Computed values

With DFT-PBE, we obtain for tetragonal Nb1 O6 Pb2 Ti1 [P4/mmm] (+1% uniaxial strain along [110]) an electronic DOS in a window of about ±0.2 eV centered on the Fermi energy of 0.255 states/eV per atom, a maximum local spin moment of 0.059 Bohr magnetons, an E_strain of 0.619 meV per atom and a uniaxial stress (tension positive) of 1.661 GPa.
Calculations on rock-salt TiC [Fm-3m] with rVV10 yield a C44 of 164.4 GPa, a Poisson's ratio νH in the Hill approximation of 0.214, a polycrystalline longitudinal sound velocity of 9.986 km s⁻¹, a polycrystalline transverse sound velocity of 6.024 km s⁻¹ and a Debye temperature derived from elastic moduli of 909.9 K. When TiC (Fm-3m) is measured, the C44 is 175 GPa (NaCl structure), the Poisson's ratio is 0.19, the longitudinal speed of sound is 10.12 km/s (ceramic, ultrasonic pulse-echo), the transverse speed of sound is 6.1 km/s (ceramic, 96% dense, pulse-echo ultrasonic) and the Debye temperature is 845 K (calorimetric, per gram-atom of alloy, low-temperature heat capacity).
Calculations on orthorhombic Mo3 Nb1 Se8 [Pmm2] (-2.25% biaxial strain in the (001) plane, other dimensions held) with r2SCAN+D3(BJ) yield an E_strain of 9.879 meV per atom and a mean in-plane normal stress in the tension-positive convention of -3.404 GPa.
With EAM (force field), we obtain for orthorhombic Co4 Pd1 Pt3 [Pmmm] (at 4 GPa) a volume of 13 A^3/atom.
Calculations on orthorhombic Ge1 Sc2 Se2 Te2 [Imm2] with DFT-PBEsol yield a volume of 25 A^3/atom.
Calculations on monoclinic In3 N6 Sc2 Y1 [Cm] (+2.4% biaxial strain in the (001) plane, other dimensions held) with DFT-PBE yield a CBM effective mass of 0.17 m_e.
With DFT (LDA), we obtain for monoclinic Hg3 S8 Zn5 [Pm] (+2% uniaxial strain along [010]) a longest Hg–neighbour distance in the first coordination sphere of 2.516 Å and a ⟨ε⊥⟩ of -0.662 %.
Calculations on SnGeS2 [R3m] with vdW-DF-cx (remark: doubtful) yield a calculated band gap Eg of 0.4 eV.
Calculations on Sn2Ge3Se5 [C2/m] with DFT-PBEsol yield a lattice parameter a of 13.46 Å, a unit-cell parameter b of 4.033 Å, a lattice parameter c of 9.880 Å, a density ρ of 6.048 g/cm³, an average nearest-neighbour interatomic distance of 2.794 Å and a cell angle beta (conventional cell) of 119.5 deg.
With PET-MAD-S 1.6 (machine-learned potential), we obtain for rhombohedral As1 Na3 S3 [R3c] a formation energy of -1.0 eV per atom.
Calculations on SrRuO3 [I4/mcm] (+2.4% biaxial strain in the (001) plane) with MACE-MPA-0 (machine-learned potential) yield an E_strain of 7.410 meV per atom and a mean in-plane normal stress in the tension-positive convention of 3.876 GPa.
Calculations on rhombohedral Re1 W3 [R-3m] with PET-OMat-S (machine-learned potential) yield a volume of 16 A^3/atom.
With DFT-PBEsol, we obtain for a nanosheet of Al1 Sb1 Se2 Te1 (remark: doubtful) a valence band maximum below the vacuum level of 4.9 eV.
Calculations on orthorhombic Cu1 Pd5 Sn2 [Pmm2] with PET-OMat-S (machine-learned potential) yield a bulk modulus B of 144 GPa.
Calculations on monoclinic F2 Fe1 O2 Sb1 [C2/c] (+2% biaxial strain in the (100) plane) with DFT (r2SCAN) yield a lattice parameter a of 11.78 Å, a unit-cell parameter b of 5.077 Å, a lattice parameter c of 5.600 Å, a density ρ of 5.051 g/cm³, an average nearest-neighbour interatomic distance of 1.967 Å and a min. F–1NN distance of 1.991 Å. Experiment gives F2 Fe1 O2 Sb1 (C2/c) a = 11.913, b = 4.96, c = 5.5 Å (single crystal, 293 K, single-crystal X-ray diffraction, on the paper's own axes).
Calculations on orthorhombic C1 Ge2 Si2 Sn1 [Imm2] (+1.2% biaxial strain in the (100) plane) with DFT-PBE yield an electronic DOS in a window of about ±0.2 eV centered on the Fermi energy of 0.024 states/eV per atom, an E_strain of 3.483 meV per atom and a mean in-plane normal stress in the tension-positive convention of 2.407 GPa.